Within PBEsol, CuZn2O3 in Cm is found to have a highest spin moment of any atom of 0.201 Bohr magnetons. Within HSE06, rhombohedral Co3GeSnS2 in R-3m (magnetic ordering: ferromagnetic) is found to have a highest spin moment of any atom of 0.528 Bohr magnetons. Within r2SCAN, O3-KCrS2 (alternating spin-up and spin-down (10-11) planes) is found to have a highest spin moment of any atom of 2.986 Bohr magnetons and an energy difference ΔE relative to the ferromagnetically initialised solution of 43.55 meV per Cr atom. In experiments on KCrS2 (R-3m), the ordered moment is 3.04 μB (powder, for Cr, neutron diffraction). monoclinic Sc2BiFeO6 in Cm (-1% biaxial strain parallel to (001)) was studied in PBEsol, where its highest spin moment of any atom equals 3.832 Bohr magnetons, its ΔE vs. the undeformed cell equals 1.023 meV atom⁻¹ and its average in-plane stress (tensile positive) equals -0.744 GPa. ilmenite-type MnNiO3 in R-3 (+1.6% biaxial strain in the (0001) plane, other dimensions held) was studied in PBE+rVV10L+U, where its highest spin moment of any atom equals 3.047 Bohr magnetons. Experimentally, unstrained MnNiO3 (R-3) has an ordered moment of 2.2 μB (for Mn, neutron diffraction). Within PBEsol, CuRh2O4 in Fd-3m (-0.5% biaxial strain in the (001) plane) is found to have a highest spin moment of any atom of 0.207 Bohr magnetons, a ΔE vs. the undeformed cell of 0.168 meV atom⁻¹ and an average in-plane stress (tensile positive) of -0.305 GPa. Experiment gives CuRh2O4 (I41/amd) an ordered moment of 0.56 μB (for Cu, reduced by quantum fluctuations, at 4 K, by neutron diffraction, on a powder). hexagonal MnS in P63/mmc (under 2.5 GPa) was studied in LDA, where its highest spin moment of any atom equals 3.147 Bohr magnetons. Experimentally, MnS (α, Fm-3m) at ambient pressure has an ordered moment of 5 μB (for Mn, low temperature, neutron diffraction). orthorhombic Mo3Mn3B8 in Pmm2 was studied in PBE, where its highest spin moment of any atom equals 1.970 Bohr magnetons. Within HSE06, rhombohedral Sb2FeGaO6 in R3 is found to have a highest spin moment of any atom of 4.184 Bohr magnetons. RbMnW2O8 in C2/c was studied in r2SCAN, where its highest spin moment of any atom equals 3.710 Bohr magnetons. tetragonal La2FeAlO6 in P4/mmm (under 1.5 GPa) was studied in PBE (remark: doubtful), where its highest spin moment of any atom equals 2.249 Bohr magnetons. tetragonal BaFe2PbO6 in P4/mmm was studied in PBE, where its highest spin moment of any atom equals 2.875 Bohr magnetons. cubic Nb6Fe16Si7 in Fm-3m was studied in PBE, where its highest spin moment of any atom equals 0.000 Bohr magnetons. rhombohedral FeNi2TeO6 in R3 was studied in PBE, where its highest spin moment of any atom equals 3.702 Bohr magnetons. Within PBE+U, hexagonal Eu2Re3Ru in P63/mmc is found to have a highest spin moment of any atom of 6.630 Bohr magnetons. Within r2SCAN, Rb2Sc2Cr2O7 in P-3m1 is found to have a highest spin moment of any atom of 2.410 Bohr magnetons.